First-principles data

## clean MgO(100) surface, etch step CF3I(g) → CF3 (on 2 Mg and 1 O) + I (on 2 Mg), with the surface's Mg-O parted (CF3I breaking its C-I bond), 1.41 nm² cell
r2SCAN+rVV10 results
outward dipole moment of the cell with the products adsorbed, relative to the unreacted surface: -1.14 e Å

## diffusion of Sb along the (10-12)[1-210] symmetric tilt GB in hcp Ru
GGA-PBEsol results
remark: the same calculation in r2SCAN missed its lab check
Q ∥ [1-210] (incl. any defect formation): 3.67 eV
Q ∥ [10-1-1] (incl. any defect formation): 4.21 eV
change in diffusion activation energy from bulk to boundary (direction of lowest activation energy): -1.34 eV
segregation-corrected activation energy difference, Qgb + E_seg − Q_bulk (easiest direction): -1.76 eV

## H2O2 adsorbed on W(110), with half a layer of O in threefold hollows (2×1), coverage 0.88 per nm², intact
r2SCAN+rVV10 results
remark: at best metastable, as a reacted form is lower in r2SCAN+rVV10
closest bonding distance of adsorbate O to surface W: 2.32 Å
largest change in d(O–O) from the free to the adsorbed molecule: 0.021 Å
largest change in O-H bond length on adsorption: 0.017 Å

## amorphous In-Ga-Zn-O (In:Ga:Zn = 1:4:1), O atom (neighbours Ga at 1.91 Å (which has 5 O), Zn at 2.12 Å (4 O), In at 2.12 Å (5 O), In at 2.37 Å (6 O); 2.41 Å from the defect) at an O vacancy (charge +2; the missing O was bonded to 2 Ga and 1 Zn; nearest metals Ga at 1.9 Å, Zn at 2.1 Å, Ga at 2.6 Å, Ga at 3.4 Å and Ga at 3.4 Å), 1 eV broadening, energy scale calibrated to ZnO's measured peak
r2SCAN with half a core hole results
remark: such values missed their lab check; a learned potential made the glass; includes a lasting rearrangement of the glass
oxygen K-edge photoabsorption onset (defined by σ reaching 0.25 Mb): 531.83 eV
centroid energy of the O K-edge absorption spectrum between 528 and 548 eV: 538.70 eV
photon energy of the 1st of 3 absorption maxima at the oxygen K edge: 534.8 eV
absorption peak position E_peak at the O K edge (peak 2 of 3): 538.4 eV
O K-edge absorption peak energy (3rd of 3 peaks): 542.2 eV

## HF-induced Si–Si bond breaking in water at a SiH2-Si edge position of the H-passivated Si10 cage mimicking Si(100), 3 further explicit waters, etchant at 1 mol/L, associative path
PBE0-D3(BJ)/SMD//B3LYP-D4 results
remark: this method missed its lab check
G(reactant complex) − G(separated reactants) at 25 °C: 25.0 kJ mol⁻¹
free energy of intermediate 1 (adduct) at 25 °C with respect to the separated reactants: 75.9 kJ mol⁻¹
free energy of intermediate 2, with the bond cleaved and a new group on the centre, relative to the isolated reactants at 25 °C: 96.0 kJ mol⁻¹
relative Gibbs energy of the post-reaction complex (25 °C, separated reactants as zero): 0.8 kJ mol⁻¹

## rhombohedral Bi2Te3 (space group R-3m), Pt_{Bi}, with the pure elements as reservoirs
r2SCAN+rVV10 with HSE06 band edges results
remark: not checked against measurements
formation energy with the Fermi level at midgap: 0.79 eV
lowest-formation-energy charge state at midgap: 1 e

## bare ZrO2(-111) in the monoclinic phase, reaction Ti(NMe2)4 → Ti(NMe2)3* + NMe2* (dissociative adsorption), 1.33 nm² cell
r2SCAN+rVV10 results
equilibrium length of the product's newly created Ti-O bond: 1.82 Å
equilibrium length of the product's newly created N-Zr bond: 2.10 Å

## O3 adsorbed at the bare (001) facet of anatase-phase TiO2, coverage 0.78 per nm², intact
RPBE-D3//r2SCAN+rVV10 results
remark: the real surface's reconstruction is left out; the surface is metastable, as it has a lower form; at best metastable, as a reacted form is lower in r2SCAN+rVV10; a bond of the surface opens
adsorption energy (negative if bound): -0.67 eV

## the reaction Si3H8* → SiH3SiH2* + SiH3* on Si-terminated PtSi(011) (axes b < a < c) precovered with 4.4 PF3 per nm², 1.58 nm² cell
harmonic transition-state theory on rev-vdW-DF2 results
remark: this method missed its lab check on clean surfaces' barriers; the surface itself rearranges; the layer rearranges into a higher form than its reference, and a lower one may exist; an adsorbed state may be short-lived; the layer rearranges into a lower form than its reference; the layer has a lower arrangement that the search missed; the search may have missed a lower arrangement of the layer; only an estimate, as no saddle converged; may be too fast, as any rise to the separated fragments isn't counted
log10 of the site-normalized backward rate constant in s⁻¹ at unit coverages, 300 °C: 5.7

## initially bare monoclinic WO3(001), after replacing 5.5 O per nm² by 2 Cl each, reaction O(surface) + Cl2(g) → 2 Cl(surface) + 1/2 O2(g), 1.08 nm² cell
HSE06//r2SCAN+rVV10 results
remark: not checked against measurements; a rebuilt layer, which a real surface needn't reach
average ΔE of reaction over the coverage range from zero to the present coverage: 0.90 eV

## SiH3N(CH3)2* on Si-terminated tetragonal MoSi2(112) with I* preadsorbed at 5.6 nm⁻², 1.24 nm² cell
rev-vdW-DF2 results
remark: the surface itself rearranges; the layer rearranges into a higher form than its reference, and a lower one may exist; the search may have missed a lower arrangement of the layer
total net Bader charge summed over the adsorbate atoms: -0.10 e
adsorption-induced work function shift Δφ: -0.60 eV
top harmonic vibrational frequency of the adsorbed species: 3080 1/cm

## surface reaction CCCH2CH2C(O)O_ads → CCCH2CH2CO_ads + O_ads on single-crystal Ir(100)
rev-vdW-DF2 results
C-O separation at the saddle point for the dissociating bond: 1.86 Å
magnitude of the TS imaginary frequency with the slab atoms held fixed: 347 1/cm
Bader charge on the adsorbate in the transition state (net): -1.28 e
ZPE difference between transition state and initial state: -0.07 eV

## m-HfO2, F_{i}, charge -1
GGA-PBEsol results
fluorine–oxygen separation for the 2nd to 3rd closest neighbouring oxygen atoms: 2.33 Å
F–O stretching force constant for the 2nd to 3rd nearest O atoms: 5.2 eV/Å²
F–O distance (4th nearest O atom): 2.43 Å
F–O stretching force constant for the 4th nearest O atom: 4.1 eV/Å²
F–O distance (5th nearest O atom): 2.45 Å
F–O stretching force constant for the 5th nearest O atom: 3.5 eV/Å²

## Cl-substituted H/4H-SiC(000-1) (one H atop each outermost C, 6.1 H per nm² replaced), 0.98 nm² cell
rev-vdW-DF2//r2SCAN+rVV10 results
remark: on the hexagonally stacked one of this polytype's two terraces; r2SCAN+rVV10 missed its lab check on level shifts
ΔE_vac vs. the unmodified surface (referenced to the potential deep in the slab): 1.84 eV

## C14 YOs2
RPBE results
remark: the lattice has imaginary phonons at 295 K in one or more functionals
unit-cell edge length a: 5.3419 Å
lattice constant c: 8.929 Å
lab value: a = 5.307, c = 8.79 Å (hexagonal Laves C14, MgZn2-type, 300 K, powder XRD)

## slab model of the orthorhombic Pca21 ZrO2 (111) surface (free-standing, 6 cation layers), polar axis c, with 1 × (OH⁻ added on the positive face and H⁺ added on the negative face), doped with 1 Ge for Zr per 46 Å² cell, dopants in the outermost cation layer at the polarization's negative face
one-shot HSE06 on r2SCAN+rVV10 orbitals and geometries results
remark: not checked against measurements; includes a lasting rearrangement of the host; sensitive to the arrangement of H; the k-mesh can miss a band edge
ionisation potential at the positive polar surface: 7.29 eV
IE of the P⁻ face: 7.06 eV
Eea (positively polarised face): 2.20 eV
depth of the conduction band minimum below the vacuum level of the negative polar face: 1.97 eV
calculated bandgap (counting any surface states): 5.1 eV

## Si0.5Ge0.5(100) with the buckled-dimer p(2×2) reconstruction, originally bare, with an adsorbed Cl density of 4.9 atoms nm⁻², removal of one surface atom as SiCl(g), 1.23 nm² cell
rev-vdW-DF2//r2SCAN+rVV10 results
remark: not checked against measurements; an upper bound; one random arrangement of the alloy
ΔE_removal at the most favorable site found, with any ligands drawn from the surface: 4.31 eV

## amorphous oxide of Ga and Zn in the atomic ratio 5:1, Ga atom (bonded to 4 O; 2.66 Å from the defect) (the higher in coupling of 2 such) at an O vacancy with two H 2.7 and 4.2 Å away (charge +2; as one H on metal and a hydroxyl; the missing O was bonded to 3 Ga; the metals nearest to the vacant site are Ga at 2.0 Å, Ga at 2.1 Å, Ga at 2.4 Å, Ga at 2.8 Å and Ga at 3.4 Å)
r²SCAN results
remark: such values missed their lab check; a learned potential made the glass
NQCC C_Q for Ga-71: 34.3 MHz
electric-field-gradient (EFG) asymmetry η: 0.51

## Si–Si bond cleavage by water in the Si cluster model SiF3-SiH2OH in the aqueous phase, 3 further explicit waters, in pure water, associative path
DLPNO-CCSD(T)/CBS//B3LYP-D4 plus ωB97M-V/SMD solvation results
remark: this method missed its lab check
relative Gibbs energy of the post-reaction complex (25 °C, separated reactants as zero): -101.7 kJ mol⁻¹

## substitutional F on the S site in a freestanding puckered GeS monolayer
rev-vdW-DF2 results
remark: the same atoms are lower as another defect; such values missed their lab check
acceptor ionization energy (0/-): 1.08 eV
trap depth Ec − Et (0/-): 0.58 eV
ε(0/-1) − E_vac: -4.08 eV

## the reaction CN* → C* + N* on Al-terminated NiAl(100)
rev-vdW-DF2 results
C-N separation at the saddle point for the dissociating bond: 2.14 Å
magnitude of the TS imaginary frequency with the slab atoms held fixed: 387 1/cm
Bader charge on the adsorbate in the transition state (net): -3.67 e
ZPE difference between transition state and initial state: -0.05 eV

## α-cristobalite SiO2(101) with 4.9 single silanols per nm², band of the O-H stretch of hydrogen-bonded OH bonded to Si (the higher in wavenumber of 2 such; one mode per cell) at the reacting site after the step O-H* + SiMe3(OMe) → O-SiMe2(OMe)* + CH4, 1.6 nm² cell
r2SCAN+rVV10 results
remark: not checked against measurements; the product may have lower forms
IR intensity per cell with the field normal to the surface: 200 km/mol

## amorphous In-Ga-Zn-O (In:Ga:Zn = 10:1:1), In atom (bonded to 5 O; 3.38 Å from the defect) at interstitial H (charge -1; as a hydroxyl; nearest metals In at 2.6 Å, In at 2.6 Å, In at 2.8 Å, In at 2.9 Å and Zn at 2.9 Å)
r²SCAN results
remark: not checked against measurements; a learned potential made the glass; metals trap two of the electrons, and in HSE06 such forms are almost never as stable as charge +1; includes a lasting rearrangement of the glass; without the cell's charged background, about 0.2 eV higher per unit of positive charge; with the core hole its sign may differ
In 1s binding energy shift in the initial-state approximation, relative to the In mean in the pristine film: -0.07 eV
In 1s binding energy shift without final-state effects, relative to the same atom in the absence of the defect: -0.05 eV

## interstitial H in amorphous Ga-Sn-Zn oxide (Ga:Sn:Zn = 1:2:4), charge +1, as a hydroxyl whose O is bonded to Ga at 1.97 Å, Zn at 2.03 Å, Sn at 2.54 Å, with the next O 1.97 Å from H
r²SCAN results
remark: a learned potential made the glass; this method's wavenumbers just missed their lab check
O-H stretching frequency in the harmonic approximation: 3433 1/cm
O–H bond distance: 0.981 Å
net atomic charge of H from Bader analysis: 0.61 e